Simulation summary

Formula	Space group	Case	Method	Remark	Result	experimental value
face-centered cubic iridium	-	-	r2SCAN	-	near-Fermi-level density of states (DOS, window half-width ≈ 0.2 eV) 0.882 states/eV per atom; ⟨vF⟩ 8.177 10⁵ m/s; isotropic shear modulus μ (Hill approximation) 238.0 GPa; Hill-averaged Young's modulus 590.5 GPa; elastic stiffness coefficient c11 632.7 GPa; elastic stiffness coefficient c12 253.0 GPa	shear modulus 209.86 GPa, Young's modulus 527 GPa (dynamic), C11 590 GPa (fcc), C12 242 GPa (fcc, 298 K)
BiInPt6	P4/mmm, #123	+1.5% uniaxial strain along [001]	PBE	-	near-Fermi-level density of states (DOS, window half-width ≈ 0.2 eV) 0.427 states/eV per atom; total energy per atom referenced to zero strain 1.083 meV atom⁻¹; σ (uniaxial, tension positive) 1.507 GPa	-
AgAuIn2Pd2	P3m1, #156	-0.8% biaxial strain in the (11-20) plane	PBE	-	near-Fermi-level density of states (DOS, window half-width ≈ 0.2 eV) 0.371 states/eV per atom	-
rock-salt LaAs	Fm-3m	-0.5% biaxial strain in the (110) plane	PBE+D4	doubtful	near-Fermi-level density of states (DOS, window half-width ≈ 0.2 eV) 0.116 states/eV per atom	-
CNTi2	Pmmn, #59	+1.6% uniaxial strain along [100]	PBE	-	near-Fermi-level density of states (DOS, window half-width ≈ 0.2 eV) 0.287 states/eV per atom	-
cobalt	Fm-3m, #225	-	WC	-	near-Fermi-level density of states (DOS, window half-width ≈ 0.2 eV) 1.191 states/eV per atom; ⟨vF⟩ 3.699 10⁵ m/s; degree of spin polarisation around EF -73.59 %; highest spin magnetic moment among all atomic sites 1.708 μB	Co (cubic close-packed (fcc), nanocrystalline, Fm-3m): ordered moment 1.8 μB (film, 21.6 nm, for Co, 300 K, SQUID magnetometry)
AsCrP	C2/m, #12	+4.5% shear strain between [010] and [001]	PBEsol	-	near-Fermi-level density of states (DOS, window half-width ≈ 0.2 eV) 0.252 states/eV per atom; total energy per atom referenced to zero strain 7.562 meV atom⁻¹; shear component of the stress tensor 3.966 GPa	-
S2Se2SnW	P3m1, #156	-	TPSS	-	near-Fermi-level density of states (DOS, window half-width ≈ 0.2 eV) 0.232 states/eV per atom	-
ordered In0.5Al0.5As0.5Sb0.5	P3m1, #156	-	PBEsol	doubtful	near-Fermi-level density of states (DOS, window half-width ≈ 0.2 eV) 0.036 states/eV per atom	-
CuMn3Zn4	Cmmm, #65	+1.2% shear strain between [010] and [001]	PBEsol	-	near-Fermi-level density of states (DOS, window half-width ≈ 0.2 eV) 0.661 states/eV per atom; degree of spin polarisation around EF -47.01 %; highest spin magnetic moment among all atomic sites 2.725 μB; total energy per atom referenced to zero strain 0.352 meV atom⁻¹; shear component of the stress tensor 0.812 GPa	-
Re2ScTaV2	Imm2, #44	at 12 GPa	PBE	-	near-Fermi-level density of states (DOS, window half-width ≈ 0.2 eV) 0.449 states/eV per atom	-
Ge2Hf3	P4/mbm, #127	-	PBE	-	near-Fermi-level density of states (DOS, window half-width ≈ 0.2 eV) 0.695 states/eV per atom	-